Zn₂AsN₃ [Imm2], temperature: 300 by r2SCAN -> lattice thermal conductivity in its best direction at 300 K by the Boltzmann equation in r2SCAN 45.84 W/(m K), mean lattice thermal conductivity with one isotope of each element at 300 K by the Boltzmann equation in r2SCAN 44.10 W/(m K), share of the heat-carrying phonons' scattering that is by four-phonon collisions at 300 K by the Boltzmann equation in r2SCAN 4.5 %, free path beyond which half of the heat is carried at 300 K by the Boltzmann equation in r2SCAN 227.1 nm, lattice thermal conductivity along a at 300 K by the Boltzmann equation in r2SCAN 45.84 W/(m K), lattice thermal conductivity along b at 300 K by the Boltzmann equation in r2SCAN 41.24 W/(m K)
KGaAl₂SnP₄ [R3m] by r2SCAN+rVV10 -> lattice thermal conductivity in its best direction at 300 K by the Boltzmann equation in r2SCAN 13.75 W/(m K)
MgSi(BO₃)₂ [R3̄], temperature: 300 by r2SCAN -> lattice thermal conductivity in its best direction at 300 K by the Boltzmann equation in r2SCAN 29.86 W/(m K), mean lattice thermal conductivity with one isotope of each element at 300 K by the Boltzmann equation in r2SCAN 26.21 W/(m K), share of the heat-carrying phonons' scattering that is by four-phonon collisions at 300 K by the Boltzmann equation in r2SCAN 3.6 %, free path beyond which half of the heat is carried at 300 K by the Boltzmann equation in r2SCAN 38.8 nm, lattice thermal conductivity along a at 300 K by the Boltzmann equation in r2SCAN 29.86 W/(m K), lattice thermal conductivity along b at 300 K by the Boltzmann equation in r2SCAN 29.86 W/(m K)
Pb₂HfSe₄ [Pbam], temperature: 300 by r2SCAN+rVV10 -> lattice thermal conductivity in its best direction at 300 K by the Boltzmann equation in r2SCAN 1.35 W/(m K), mean lattice thermal conductivity with one isotope of each element at 300 K by the Boltzmann equation in r2SCAN 0.88 W/(m K), share of the heat-carrying phonons' scattering that is by four-phonon collisions at 300 K by the Boltzmann equation in r2SCAN 10.2 %, free path beyond which half of the heat is carried at 300 K by the Boltzmann equation in r2SCAN 5.9 nm, lattice thermal conductivity along a at 300 K by the Boltzmann equation in r2SCAN 0.65 W/(m K), lattice thermal conductivity along b at 300 K by the Boltzmann equation in r2SCAN 0.64 W/(m K)
K6Cd3V4S16 [I-43d], temperature: 300 by r2SCAN -> lattice thermal conductivity in its best direction at 300 K by the Boltzmann equation in r2SCAN 0.48 W/(m K), mean lattice thermal conductivity with one isotope of each element at 300 K by the Boltzmann equation in r2SCAN 0.48 W/(m K), share of the heat-carrying phonons' scattering that is by four-phonon collisions at 300 K by the Boltzmann equation in r2SCAN 15.7 %, free path beyond which half of the heat is carried at 300 K by the Boltzmann equation in r2SCAN 18.4 nm, lattice thermal conductivity along a at 300 K by the Boltzmann equation in r2SCAN 0.48 W/(m K), lattice thermal conductivity along b at 300 K by the Boltzmann equation in r2SCAN 0.48 W/(m K)
CsAlTe2 [C2/c], temperature: 300 by r2SCAN -> lattice thermal conductivity in its best direction at 300 K by the Boltzmann equation in r2SCAN 0.55 W/(m K), mean lattice thermal conductivity with one isotope of each element at 300 K by the Boltzmann equation in r2SCAN 0.45 W/(m K), share of the heat-carrying phonons' scattering that is by four-phonon collisions at 300 K by the Boltzmann equation in r2SCAN 16.9 %, free path beyond which half of the heat is carried at 300 K by the Boltzmann equation in r2SCAN 16.2 nm, lattice thermal conductivity along a at 300 K by the Boltzmann equation in r2SCAN 0.54 W/(m K), lattice thermal conductivity along b at 300 K by the Boltzmann equation in r2SCAN 0.54 W/(m K)
triclinic Mg₂B₂O₅, temperature: 300 by r2SCAN -> lattice thermal conductivity in its best direction at 300 K by the Boltzmann equation in r2SCAN 13.17 W/(m K), mean lattice thermal conductivity with one isotope of each element at 300 K by the Boltzmann equation in r2SCAN 11.13 W/(m K), share of the heat-carrying phonons' scattering that is by four-phonon collisions at 300 K by the Boltzmann equation in r2SCAN 9.0 %, free path beyond which half of the heat is carried at 300 K by the Boltzmann equation in r2SCAN 32.7 nm, lattice thermal conductivity along a at 300 K by the Boltzmann equation in r2SCAN 12.14 W/(m K), lattice thermal conductivity along b at 300 K by the Boltzmann equation in r2SCAN 10.63 W/(m K)
ScO₂ [C2/m] by r2SCAN -> lattice thermal conductivity in its best direction at 300 K by the Boltzmann equation in r2SCAN 26.32 W/(m K), rise in the lattice thermal conductivity in r2SCAN at 300 K with one isotope of each element 0.1 %
ScAsSe3 [Pnma], temperature: 300 by r2SCAN+rVV10 -> lattice thermal conductivity in its best direction at 300 K by the Boltzmann equation in r2SCAN 7.84 W/(m K), mean lattice thermal conductivity with one isotope of each element at 300 K by the Boltzmann equation in r2SCAN 4.01 W/(m K), share of the heat-carrying phonons' scattering that is by four-phonon collisions at 300 K by the Boltzmann equation in r2SCAN 4.8 %, free path beyond which half of the heat is carried at 300 K by the Boltzmann equation in r2SCAN 43.2 nm, lattice thermal conductivity along a at 300 K by the Boltzmann equation in r2SCAN 2.45 W/(m K), lattice thermal conductivity along b at 300 K by the Boltzmann equation in r2SCAN 7.84 W/(m K)
ordered Mg₀.₄Cd₀.₂Zn₀.₄Se [Imm2] by r2SCAN+rVV10 -> lattice thermal conductivity in its best direction at 300 K by the Boltzmann equation in r2SCAN 7.97 W/(m K)
Al₄O₃(AsO₄)₂ [P1̄], temperature: 300 by r2SCAN+D4 -> lattice thermal conductivity in its best direction at 300 K by the Boltzmann equation in r2SCAN 7.91 W/(m K), mean lattice thermal conductivity with one isotope of each element at 300 K by the Boltzmann equation in r2SCAN 5.72 W/(m K), share of the heat-carrying phonons' scattering that is by four-phonon collisions at 300 K by the Boltzmann equation in r2SCAN 14.0 %, free path beyond which half of the heat is carried at 300 K by the Boltzmann equation in r2SCAN 15.2 nm, lattice thermal conductivity along a at 300 K by the Boltzmann equation in r2SCAN 7.09 W/(m K), lattice thermal conductivity along b at 300 K by the Boltzmann equation in r2SCAN 6.92 W/(m K)
RaSiO₃ [P1̄], temperature: 300 by r2SCAN -> lattice thermal conductivity in its best direction at 300 K by the Boltzmann equation in r2SCAN 0.96 W/(m K), mean lattice thermal conductivity with one isotope of each element at 300 K by the Boltzmann equation in r2SCAN 0.77 W/(m K), share of the heat-carrying phonons' scattering that is by four-phonon collisions at 300 K by the Boltzmann equation in r2SCAN 12.9 %, free path beyond which half of the heat is carried at 300 K by the Boltzmann equation in r2SCAN 5.6 nm, lattice thermal conductivity along a at 300 K by the Boltzmann equation in r2SCAN 0.73 W/(m K), lattice thermal conductivity along b at 300 K by the Boltzmann equation in r2SCAN 0.70 W/(m K)
Lu₃Au₃Sb₄ [I4̄3d], temperature: 300 by r2SCAN+rVV10 -> lattice thermal conductivity in its best direction at 300 K by the Boltzmann equation in r2SCAN 1.19 W/(m K), mean lattice thermal conductivity with one isotope of each element at 300 K by the Boltzmann equation in r2SCAN 1.22 W/(m K), share of the heat-carrying phonons' scattering that is by four-phonon collisions at 300 K by the Boltzmann equation in r2SCAN 5.0 %, free path beyond which half of the heat is carried at 300 K by the Boltzmann equation in r2SCAN 39.9 nm, lattice thermal conductivity along a at 300 K by the Boltzmann equation in r2SCAN 1.19 W/(m K), lattice thermal conductivity along b at 300 K by the Boltzmann equation in r2SCAN 1.19 W/(m K)
Zn₂Be₁₁S₁₂ [C2], temperature: 300 by r2SCAN -> lattice thermal conductivity in its best direction at 300 K by the Boltzmann equation in r2SCAN 31.92 W/(m K), mean lattice thermal conductivity with one isotope of each element at 300 K by the Boltzmann equation in r2SCAN 23.61 W/(m K), share of the heat-carrying phonons' scattering that is by four-phonon collisions at 300 K by the Boltzmann equation in r2SCAN 9.1 %, free path beyond which half of the heat is carried at 300 K by the Boltzmann equation in r2SCAN 42.2 nm, lattice thermal conductivity along a at 300 K by the Boltzmann equation in r2SCAN 31.84 W/(m K), lattice thermal conductivity along b at 300 K by the Boltzmann equation in r2SCAN 31.02 W/(m K)
BaSnS3 [Pnma], temperature: 300 by r2SCAN -> lattice thermal conductivity in its best direction at 300 K by the Boltzmann equation in r2SCAN 3.35 W/(m K), mean lattice thermal conductivity with one isotope of each element at 300 K by the Boltzmann equation in r2SCAN 2.48 W/(m K), share of the heat-carrying phonons' scattering that is by four-phonon collisions at 300 K by the Boltzmann equation in r2SCAN 6.0 %, free path beyond which half of the heat is carried at 300 K by the Boltzmann equation in r2SCAN 35.9 nm, lattice thermal conductivity along a at 300 K by the Boltzmann equation in r2SCAN 1.96 W/(m K), lattice thermal conductivity along b at 300 K by the Boltzmann equation in r2SCAN 3.35 W/(m K)
half-Heusler TiNiSi, temperature: 300 by r2SCAN -> lattice thermal conductivity in its best direction at 300 K by the Boltzmann equation in r2SCAN 38.04 W/(m K), mean lattice thermal conductivity with one isotope of each element at 300 K by the Boltzmann equation in r2SCAN 44.80 W/(m K), share of the heat-carrying phonons' scattering that is by four-phonon collisions at 300 K by the Boltzmann equation in r2SCAN 3.5 %, free path beyond which half of the heat is carried at 300 K by the Boltzmann equation in r2SCAN 54.2 nm, lattice thermal conductivity along a at 300 K by the Boltzmann equation in r2SCAN 38.04 W/(m K), lattice thermal conductivity along b at 300 K by the Boltzmann equation in r2SCAN 38.04 W/(m K)
Mg₃TeO₆ [R3̄], temperature: 300 by r2SCAN -> lattice thermal conductivity in its best direction at 300 K by the Boltzmann equation in r2SCAN 8.40 W/(m K), mean lattice thermal conductivity with one isotope of each element at 300 K by the Boltzmann equation in r2SCAN 8.49 W/(m K), share of the heat-carrying phonons' scattering that is by four-phonon collisions at 300 K by the Boltzmann equation in r2SCAN 5.0 %, free path beyond which half of the heat is carried at 300 K by the Boltzmann equation in r2SCAN 44.6 nm, lattice thermal conductivity along a at 300 K by the Boltzmann equation in r2SCAN 8.39 W/(m K), lattice thermal conductivity along b at 300 K by the Boltzmann equation in r2SCAN 8.39 W/(m K)
AlAsO4 [P2/c] by r2SCAN -> lattice thermal conductivity in its best direction at 300 K by the Boltzmann equation in r2SCAN 31.32 W/(m K)
BaNiC2 [P41], temperature: 300 by r2SCAN+rVV10 -> lattice thermal conductivity in its best direction at 300 K by the Boltzmann equation in r2SCAN 3.51 W/(m K), mean lattice thermal conductivity with one isotope of each element at 300 K by the Boltzmann equation in r2SCAN 2.68 W/(m K), share of the heat-carrying phonons' scattering that is by four-phonon collisions at 300 K by the Boltzmann equation in r2SCAN 11.5 %, free path beyond which half of the heat is carried at 300 K by the Boltzmann equation in r2SCAN 25.5 nm, lattice thermal conductivity along a at 300 K by the Boltzmann equation in r2SCAN 2.21 W/(m K), lattice thermal conductivity along b at 300 K by the Boltzmann equation in r2SCAN 2.21 W/(m K)
YP₃N₆ [Fdd2], temperature: 300 by r2SCAN -> lattice thermal conductivity in its best direction at 300 K by the Boltzmann equation in r2SCAN 11.32 W/(m K), mean lattice thermal conductivity with one isotope of each element at 300 K by the Boltzmann equation in r2SCAN 10.04 W/(m K), share of the heat-carrying phonons' scattering that is by four-phonon collisions at 300 K by the Boltzmann equation in r2SCAN 4.0 %, free path beyond which half of the heat is carried at 300 K by the Boltzmann equation in r2SCAN 78.3 nm, lattice thermal conductivity along a at 300 K by the Boltzmann equation in r2SCAN 10.05 W/(m K), lattice thermal conductivity along b at 300 K by the Boltzmann equation in r2SCAN 11.32 W/(m K)
2H-MoS2 [P63/mmc] by r2SCAN+rVV10 -> lattice thermal conductivity in its best direction at 300 K by the Boltzmann equation in r2SCAN 100.12 W/(m K), rise in the lattice thermal conductivity in r2SCAN with dispersion forces at 300 K with one isotope of each element 19.7 %
Au₃SbS₃ [R3c], temperature: 300 by r2SCAN+rVV10 -> lattice thermal conductivity in its best direction at 300 K by the Boltzmann equation in r2SCAN 1.38 W/(m K), mean lattice thermal conductivity with one isotope of each element at 300 K by the Boltzmann equation in r2SCAN 1.08 W/(m K), share of the heat-carrying phonons' scattering that is by four-phonon collisions at 300 K by the Boltzmann equation in r2SCAN 22.7 %, free path beyond which half of the heat is carried at 300 K by the Boltzmann equation in r2SCAN 23.8 nm, lattice thermal conductivity along a at 300 K by the Boltzmann equation in r2SCAN 0.93 W/(m K), lattice thermal conductivity along b at 300 K by the Boltzmann equation in r2SCAN 0.93 W/(m K)
Rh₃IrS₆ [P1̄], temperature: 300 by r2SCAN+rVV10 -> lattice thermal conductivity in its best direction at 300 K by the Boltzmann equation in r2SCAN 24.64 W/(m K), mean lattice thermal conductivity with one isotope of each element at 300 K by the Boltzmann equation in r2SCAN 21.34 W/(m K), share of the heat-carrying phonons' scattering that is by four-phonon collisions at 300 K by the Boltzmann equation in r2SCAN 1.8 %, free path beyond which half of the heat is carried at 300 K by the Boltzmann equation in r2SCAN 132.0 nm, lattice thermal conductivity along a at 300 K by the Boltzmann equation in r2SCAN 17.54 W/(m K), lattice thermal conductivity along b at 300 K by the Boltzmann equation in r2SCAN 24.55 W/(m K)
Ca₂MgS₃ [P3̄m1], temperature: 300, grain: 20 by r2SCAN -> lattice thermal conductivity in its best direction at 300 K by the Boltzmann equation in r2SCAN 10.12 W/(m K), mean lattice thermal conductivity with one isotope of each element at 300 K by the Boltzmann equation in r2SCAN 9.11 W/(m K), share of the heat-carrying phonons' scattering that is by four-phonon collisions at 300 K by the Boltzmann equation in r2SCAN 18.7 %, free path beyond which half of the heat is carried at 300 K by the Boltzmann equation in r2SCAN 16.0 nm, lattice thermal conductivity along a at 300 K by the Boltzmann equation in r2SCAN 8.22 W/(m K), lattice thermal conductivity along b at 300 K by the Boltzmann equation in r2SCAN 8.22 W/(m K)
ordered NaTa₀.₅Nb₀.₅O₂ [P6̄m2], temperature: 300 by r2SCAN -> lattice thermal conductivity in its best direction at 300 K by the Boltzmann equation in r2SCAN 44.78 W/(m K), mean lattice thermal conductivity with one isotope of each element at 300 K by the Boltzmann equation in r2SCAN 31.18 W/(m K), share of the heat-carrying phonons' scattering that is by four-phonon collisions at 300 K by the Boltzmann equation in r2SCAN 5.0 %, free path beyond which half of the heat is carried at 300 K by the Boltzmann equation in r2SCAN 49.5 nm, lattice thermal conductivity along a at 300 K by the Boltzmann equation in r2SCAN 44.78 W/(m K), lattice thermal conductivity along b at 300 K by the Boltzmann equation in r2SCAN 44.78 W/(m K)
Cu₂HfSe₃ [C2/m], temperature: 300 by r2SCAN+rVV10 -> lattice thermal conductivity in its best direction at 300 K by the Boltzmann equation in r2SCAN 2.18 W/(m K), mean lattice thermal conductivity with one isotope of each element at 300 K by the Boltzmann equation in r2SCAN 1.74 W/(m K), share of the heat-carrying phonons' scattering that is by four-phonon collisions at 300 K by the Boltzmann equation in r2SCAN 15.0 %, free path beyond which half of the heat is carried at 300 K by the Boltzmann equation in r2SCAN 54.4 nm, lattice thermal conductivity along a at 300 K by the Boltzmann equation in r2SCAN 1.72 W/(m K), lattice thermal conductivity along b at 300 K by the Boltzmann equation in r2SCAN 2.18 W/(m K)
YIn₁₁N₁₂ [Cm], temperature: 300, grain: 20 by r2SCAN+rVV10 -> lattice thermal conductivity in its best direction at 300 K by the Boltzmann equation in r2SCAN 63.32 W/(m K), mean lattice thermal conductivity with one isotope of each element at 300 K by the Boltzmann equation in r2SCAN 59.80 W/(m K), share of the heat-carrying phonons' scattering that is by four-phonon collisions at 300 K by the Boltzmann equation in r2SCAN 7.8 %, free path beyond which half of the heat is carried at 300 K by the Boltzmann equation in r2SCAN 172.1 nm, lattice thermal conductivity along a at 300 K by the Boltzmann equation in r2SCAN 59.24 W/(m K), lattice thermal conductivity along b at 300 K by the Boltzmann equation in r2SCAN 55.92 W/(m K)
LiBeTaO4 [Pnma], temperature: 300 by r2SCAN -> lattice thermal conductivity in its best direction at 300 K by the Boltzmann equation in r2SCAN 8.79 W/(m K), mean lattice thermal conductivity with one isotope of each element at 300 K by the Boltzmann equation in r2SCAN 6.54 W/(m K), share of the heat-carrying phonons' scattering that is by four-phonon collisions at 300 K by the Boltzmann equation in r2SCAN 7.2 %, free path beyond which half of the heat is carried at 300 K by the Boltzmann equation in r2SCAN 20.9 nm, lattice thermal conductivity along a at 300 K by the Boltzmann equation in r2SCAN 4.03 W/(m K), lattice thermal conductivity along b at 300 K by the Boltzmann equation in r2SCAN 8.79 W/(m K)
ThZnSbN [P4/nmm], temperature: 300 by r2SCAN -> lattice thermal conductivity in its best direction at 300 K by the Boltzmann equation in r2SCAN 6.23 W/(m K), mean lattice thermal conductivity with one isotope of each element at 300 K by the Boltzmann equation in r2SCAN 4.66 W/(m K), share of the heat-carrying phonons' scattering that is by four-phonon collisions at 300 K by the Boltzmann equation in r2SCAN 12.2 %, free path beyond which half of the heat is carried at 300 K by the Boltzmann equation in r2SCAN 12.0 nm, lattice thermal conductivity along a at 300 K by the Boltzmann equation in r2SCAN 6.23 W/(m K), lattice thermal conductivity along b at 300 K by the Boltzmann equation in r2SCAN 6.23 W/(m K)
ZnGa₂GeN₄ [I4̄2m], temperature: 300 by r2SCAN+rVV10 -> lattice thermal conductivity in its best direction at 300 K by the Boltzmann equation in r2SCAN 95.75 W/(m K), mean lattice thermal conductivity with one isotope of each element at 300 K by the Boltzmann equation in r2SCAN 103.48 W/(m K), share of the heat-carrying phonons' scattering that is by four-phonon collisions at 300 K by the Boltzmann equation in r2SCAN 3.2 %, free path beyond which half of the heat is carried at 300 K by the Boltzmann equation in r2SCAN 367.0 nm, lattice thermal conductivity along a at 300 K by the Boltzmann equation in r2SCAN 91.68 W/(m K), lattice thermal conductivity along b at 300 K by the Boltzmann equation in r2SCAN 91.68 W/(m K)
PbSnS2 [P21/c], temperature: 300 by r2SCAN+rVV10 -> lattice thermal conductivity in its best direction at 300 K by the Boltzmann equation in r2SCAN 1.75 W/(m K), mean lattice thermal conductivity with one isotope of each element at 300 K by the Boltzmann equation in r2SCAN 1.31 W/(m K), share of the heat-carrying phonons' scattering that is by four-phonon collisions at 300 K by the Boltzmann equation in r2SCAN 9.4 %, free path beyond which half of the heat is carried at 300 K by the Boltzmann equation in r2SCAN 14.6 nm, lattice thermal conductivity along a at 300 K by the Boltzmann equation in r2SCAN 1.45 W/(m K), lattice thermal conductivity along b at 300 K by the Boltzmann equation in r2SCAN 0.82 W/(m K) [lab value: PbSnS2 (alloy, Pnma): thermal conductivity 1.16 W/(m K) (in the basal plane, 295 K)]
ThNiSn [P6₃mc], temperature: 300 by r2SCAN -> lattice thermal conductivity in its best direction at 300 K by the Boltzmann equation in r2SCAN 2.39 W/(m K), mean lattice thermal conductivity with one isotope of each element at 300 K by the Boltzmann equation in r2SCAN 2.29 W/(m K), share of the heat-carrying phonons' scattering that is by four-phonon collisions at 300 K by the Boltzmann equation in r2SCAN 6.0 %, free path beyond which half of the heat is carried at 300 K by the Boltzmann equation in r2SCAN 23.9 nm, lattice thermal conductivity along a at 300 K by the Boltzmann equation in r2SCAN 2.21 W/(m K), lattice thermal conductivity along b at 300 K by the Boltzmann equation in r2SCAN 2.21 W/(m K)